| formula | space group | system | theory | remark | result | lab value |
|---|---|---|---|---|---|---|
| Pb4S5Sn | #12 | point defect As_S (next to 5 Pb and 1 Sn), 1 in 15 | r2SCAN+rVV10 | - | calculated widest gap near the Fermi level 0.290 eV; calculated gap between filled and empty levels 0.000 eV | undoped Pb0.8Sn0.2S (alloy, Pnma): band gap = 1.22 eV (295 K, diffuse reflectance) |
| TlSn2Br5 | Fmmm | Ge substituting for Sn, 1 in 8 | HSE06+SOC | doubtful: the cells may differ in a second way, such as a distortion that only some of them made, so their differences needn't come from the stated change | calculated widest gap near the Fermi level 3.258 eV; calculated gap between filled and empty levels 3.258 eV | - |
| tetragonal Ag2HgI4 | - | neutral point defect V_I, 35-atom cell | r²SCAN | - | calculated widest gap near the Fermi level 0.921 eV; calculated gap between filled and empty levels 0.094 eV | Ag2HgI4 (I-4): band gap = 2.45 eV (nanostructure, diffuse reflectance) |
| InGa7P8 | I-4m2 | As substituting for P (next to 4 Ga), 1 in 16 | PBEsol | - | calculated widest gap near the Fermi level 1.281 eV; calculated gap between filled and empty levels 1.281 eV | - |
| Sr3CaHf4O12 | Pm | Lu substituting for Hf (site 2 of 2), 1 in 8 | r2SCANh | - | calculated widest gap near the Fermi level 5.297 eV; calculated gap between filled and empty levels 0.000 eV; net spin moment of the cell 1 μB; largest spin moment on one atom 0.177 μB | - |
| Ga6Se5Te | #156 | - | LDA | - | calculated widest gap near the Fermi level 0.506 eV; calculated gap between filled and empty levels 0.506 eV | - |
| Ga2O3 | R3m | neutral O vacancy (site 3 of 3), 35-atom cell | DD-RSH-CAM | - | calculated widest gap near the Fermi level 2.803 eV; calculated gap between filled and empty levels 2.557 eV | undoped Ga2O3 (β, C2/m): band gap = 4.7 eV (approximate) |
| Al3In5Sb8 | #38 | point defect P_Sb (site 4 of 6), 1 in 16 | B3PW91 | - | calculated widest gap near the Fermi level 1.156 eV; calculated gap between filled and empty levels 1.156 eV | - |
| Si2SSe3 | Cm | Te substituting for Se (site 1 of 3), 1 in 24 | rVV10 | - | calculated widest gap near the Fermi level 1.443 eV; calculated gap between filled and empty levels 1.443 eV | - |
| Ga2AlPAs2 | P3m1 | Be substituting for Al (next to 1 As and 3 P), 1 in 8 | r²SCAN | - | calculated widest gap near the Fermi level 1.449 eV; calculated gap between filled and empty levels 0.000 eV | - |
| CoK2N6NaO12 | #202 | neutral point defect H_i, 44-atom cell | LDA | doubtful | calculated widest gap near the Fermi level 1.513 eV | - |
| GeO2Sn | #129 | - | optB88-vdW | - | calculated widest gap near the Fermi level 0.835 eV; calculated gap between filled and empty levels 0.835 eV | - |